Task: estimate the HSE03+SOC result for TiB3 (C2/m).
Answer: computed E_gap 0.00 eV

Q: What does PBEsol give for Au2Sc2SeS3 (Cm) (remark: doubtful)?
A: The static dielectric constant is 12.1.

Q: What does PET-OMAD-S (machine-learned potential) give for BaMg2Ag4 (I4/mmm) (remark: without LO-TO splitting)?
A: The highest phonon wavenumber at q = 0 (without LO–TO splitting) is 325 cm-1.

Q: What does PBEsol give for ZrMo2O8 (Pmn21) (+2% uniaxial strain along [010])?
A: The lowest Γ-point phonon frequency excluding acoustic modes (imaginary reported as negative) is 30.28 cm-1, the relative permittivity ε_r (electronic contribution, averaged over directions) is 3.719 and the long-wavelength index of refraction (isotropic average) is 1.928.

Task: estimate the HSE06 result for CaYB2O6 (R-3) (remark: doubtful: the average over energy may be far from the value at the Fermi level itself, and can even change the other way).
Answer: DOS near E_F (about ±0.2 eV) 0.535 states/eV per atom

Task: estimate the HSE06 result for Ti3MoW2Ge2Si (Amm2).
Answer: K_0 200 GPa

Q: What does PET-OMat-S (machine-learned potential) give for MgPd5 (Cmmm) (at 1.5 GPa)?
A: The lowest Γ-point phonon frequency excluding acoustic modes (imaginary reported as negative) is 115.4 cm-1.

Q: What does PBEsol give for Mg2HgZn2S5 (I-4m2) (at 1.5 GPa)?
A: The static dielectric constant is 9.8.

Task: estimate the EAM (force field) result for NiPtCu8 (P4/m) (+1.6% biaxial strain in the (001) plane).
Answer: strain-induced change in total energy 2.409 meV per atom and avg. in-plane stress (+ = tension) 1.946 GPa

Q: What does r²SCAN give for K2MgCl2I2 (I4/mmm)?
A: The formation energy is -1.96 eV per atom.

In the lab, unstrained GeO2 (P42/mnm) shows a static permittivity of 14.5 (single crystal, in the basal plane, infrared reflectance).
Q: What does PBEsol give for alpha-quartz germanium dioxide (+4.5% shear strain between [1-100] and [11-20])?
A: The static dielectric constant is 6.4.

Task: estimate the MS-B86bl result for CdZnSSe (P3m1).
Answer: formation energy -0.60 eV per atom

Q: What does r²SCAN give for CsAuHgTe2 (Cmme)?
A: The electron effective mass m* is 0.48 m0.

Q: What does HSE06 give for Ba4O3 (P-43m) (+1.2% biaxial strain in the (111) plane)?
A: The unit-cell parameter a is 6.076 Å, the density ρ is 4.423 g/cc, the ⟨d_NN⟩ is 2.557 Å, the smallest first-neighbour distance of barium is 2.553 Å, the first-shell Ba bond distance (max.) is 2.582 Å and the strain perpendicular to the (111) plane is -1.129 %.

Task: estimate the HSE06+BSE result for KN3 (R-3m).
Answer: binding energy of the lowest zero-momentum exciton 4.085 eV and energy of the lowest optically active exciton 4.506 eV

Q: What does PBEsol give for Cd6SnO8 (Fm-3m)?
A: The volume per atom is 13.6 Å3/atom.

Task: estimate the r²SCAN result for silicon diselenide (P3221).
Answer: lowest Γ-point phonon frequency excluding acoustic modes (imaginary reported as negative) 36.28 cm-1, relative permittivity ε_r (electronic contribution, averaged over directions) 6.698, long-wavelength index of refraction (isotropic average) 2.588 and birefringence Δn (n_e − n_o) 0.203

Q: What does HSE06 give for RhIr4Al5 (P4/mmm)?
A: The computed E_gap is 0.00 eV.

Task: estimate the LDA result for GaSi2Ge (R3m).
Answer: computed E_gap 0.00 eV

Q: What does r²SCAN give for MgTaNi2 (P4/mmm)?
A: The density ρ is 9.050 g/cc, the ⟨d_NN⟩ is 2.617 Å, the unit-cell parameter a is 3.085 Å, the c lattice constant is 6.220 Å and the average distance from the Ni site to its 12 nearest neighbors is 2.781 Å.

Q: What does LDA give for zinc-blende magnesium selenide (F-43m) (+1.5% biaxial strain in the (001) plane)?
A: The volume per atom is 25.6 Å3/atom.

Task: estimate the HISS+SOC result for Cs5RbAu2Br4 (C2).
Answer: computed E_gap 3.71 eV

Q: What does rev-vdW-DF2 give for HfTaN (Pmn21)?
A: The volume per atom is 14.1 Å3/atom.

Q: What does optB88-vdW give for BaNi2Si (Pmmn)?
A: The DOS near E_F (about ±0.2 eV) is 0.494 states/eV per atom.

In experiments on unstrained TaN (P-6m2), the volume is 10.78 Å³/atom (diffraction).
Q: What does r2SCAN+SOC give for WC-type tantalum nitride (+0.75% biaxial strain in the (10-10) plane)?
A: The volume per atom is 10.9 Å3/atom.

Task: estimate the MACE-MPA-0 (machine-learned potential) result for Ti6Al2O (P-3m1) (remark: without LO-TO splitting).
Answer: highest phonon wavenumber at q = 0 (without LO–TO splitting) 490 cm-1

Task: estimate the MACE-MPA-0 (machine-learned potential) result for Zr6BSi2 (P-62m).
Answer: lowest Γ-point phonon frequency excluding acoustic modes (imaginary reported as negative) 96.68 cm-1

Task: estimate the TPSSh result for VInF3 (Pm-3m).
Answer: volume per atom 14.6 Å3/atom

Task: estimate the r2SCAN+D4 result for AuS2Cl (C2221) (remark: doubtful).
Answer: relative permittivity ε_r (electronic contribution, averaged over directions) 7.216 and long-wavelength index of refraction (isotropic average) 2.686

Q: What does TASK give for K2CuGaF6 (C2/m)?
A: The electron effective mass m* is 1.03 m0.

Q: What does BEEF-vdW give for Mg4PtCuGe2 (P-6m2)?
A: The volume per atom is 18.4 Å3/atom.

Q: What does mBEEF give for PtLi2In (P4/mmm) (on the lattice of PtAu2In)?
A: The DOS near E_F (about ±0.2 eV) is 0.330 states/eV per atom and the average Fermi velocity is 8.440 10⁵ m/s.